{"compound": "rhombohedral UCdO4", "system": "+4.5% equibiaxial strain in (0001)", "method": "DD-RSH-CAM", "computed band gap [eV]": 4.6}
{"compound": "tetragonal Ba2ZnF6", "space_group": "I4/mmm", "system": "-1% equibiaxial strain in (110)", "method": "hybrid DFT (HSE06)", "computed band gap [eV]": 7.2}
{"compound": "Al2PSb", "space_group": "I-42d", "system": "-2.4% uniaxial strain along [100]", "method": "DFT (LDA)", "computed band gap [eV]": 1.1}
{"compound": "tetragonal PbGe3", "space_group": "P-4m2", "system": "-0.5% equibiaxial strain in (110)", "method": "MGGAC", "computed band gap [eV]": 0.0}
{"compound": "tetragonal CoIrNi4Zn2C2", "space_group": "I4/mmm", "method": "hybrid DFT (HSE06)", "computed band gap [eV]": 0.0}
{"compound": "triclinic selenium dioxide", "space_group": "P1", "method": "HSE06+D3(BJ)", "computed band gap [eV]": 4.7}
{"compound": "trigonal Zn2SnPbW2O12", "space_group": "P-3", "method": "GW (G₀W₀@r2SCAN)", "computed band gap [eV]": 2.5}
{"compound": "monoclinic Ca2ZnSn2", "space_group": "C2/m", "method": "hybrid DFT (HSE06)", "computed band gap [eV]": 0.0}
{"compound": "orthorhombic barium indate", "space_group": "Ima2", "system": "uniaxially strained by +2% along [010]", "method": "DFT (r2SCAN)", "computed band gap [eV]": 1.4, "lab value": "Ba2In2O5 (Ima2): optical gap 2.94 eV (at an unstated temperature, by diffuse reflectance spectroscopy, on a polycrystal)"}
{"compound": "monoclinic Ga6PAs5", "space_group": "C2", "system": "uniaxially strained by +2% along [100]", "method": "GW (G₀W₀@PBEsol)", "computed band gap [eV]": 1.3}
{"compound": "Cd2SnSe3S", "space_group": "Cm", "system": "Cm order with 67% unlike pairs", "method": "hybrid DFT (HSE06)", "computed band gap [eV]": 2.2}
{"compound": "Cd2SeTe", "space_group": "P3m1", "method": "RS-DDH", "computed band gap [eV]": 1.1}
{"compound": "trigonal Sr2CdH6", "space_group": "P-3m1", "method": "M06-SX", "computed band gap [eV]": 2.4}
{"compound": "rhombohedral Ir2AgCu3Al2", "space_group": "R3m", "system": "-1% equibiaxial strain in (0001)", "method": "optB88-vdW", "computed band gap [eV]": 0.0}
{"compound": "cubic perovskite SrTaO3", "space_group": "Pm-3m", "system": "+3% equibiaxial strain in (110)", "method": "AM05", "computed band gap [eV]": 0.0}
{"compound": "rhombohedral Pd3Te8", "space_group": "R-3", "system": "at 2 GPa", "method": "DFT (r2SCAN)", "computed band gap [eV]": 0.0}
{"compound": "InSnBi", "space_group": "I4mm", "method": "M06-SX", "computed band gap [eV]": 0.0}
{"compound": "rhombohedral Co5In2Ni", "space_group": "R3m", "system": "+2% equibiaxial strain in (10-10)", "method": "DFT (PBEsol)", "computed band gap [eV]": 0.0}
{"compound": "triclinic C10H2CuF12O4", "space_group": "P-1", "system": "at 4 GPa", "method": "DD-r2SCANH", "computed band gap [eV]": 5.5}
{"compound": "tetragonal Sc5Pt4Li", "space_group": "P4/mmm", "system": "-0.8% equibiaxial strain in (001)", "method": "DFT (PBEsol)", "computed band gap [eV]": 0.0}
{"compound": "monoclinic La4NiPt3Sn2", "space_group": "Cm", "system": "-1% equibiaxial strain in (010)", "method": "LDA (VWN)", "computed band gap [eV]": 0.0}
{"compound": "triclinic Co2NiIr2Al5", "space_group": "P1", "system": "Cm site ordering", "method": "HSEsol", "computed band gap [eV]": 0.0}
{"compound": "tetragonal LaAu6Si2", "space_group": "P4/mmm", "system": "-0.8% equibiaxial strain in (001)", "method": "r2SCAN+rVV10", "computed band gap [eV]": 0.0}
{"compound": "ZrTiSi2", "space_group": "Pmm2", "system": "at 9 GPa", "method": "SCAN", "computed band gap [eV]": 0.0}
{"compound": "MnP-type molybdenum monoarsenide", "space_group": "Pnma", "system": "under +4.5% shear between [001] and [010]", "method": "hybrid DFT (HSE06)", "computed band gap [eV]": 0.0}
{"compound": "tetragonal tungsten trioxide", "space_group": "P4/nmm", "method": "N12-SX", "computed band gap [eV]": 2.0, "lab value": "WO3 (P21/c): band gap 2.75 eV (crystalline)"}
{"compound": "tetragonal La5Ag2Sn", "space_group": "I4/mcm", "method": "SCAN+rVV10", "computed band gap [eV]": 0.0}
{"compound": "tetragonal Mn2FeGaN", "space_group": "P4/mmm", "method": "PBEsol+SOC", "computed band gap [eV]": 0.0}
{"compound": "Sn2Ge2Si3", "space_group": "R3m", "method": "DFT (PBEsol)", "computed band gap [eV]": 0.0}
{"compound": "orthorhombic La4Y4SnGe3S2", "space_group": "Amm2", "method": "DFT (r2SCAN)", "computed band gap [eV]": 0.0}
{"compound": "CrTi2HfN4", "space_group": "Cmmm", "method": "r2SCAN+rVV10", "computed band gap [eV]": 0.0}
{"compound": "AlAsSSe3", "space_group": "P1", "system": "+1.6% uniaxial strain along [010]", "method": "hybrid DFT (HSE06)", "computed band gap [eV]": 2.0}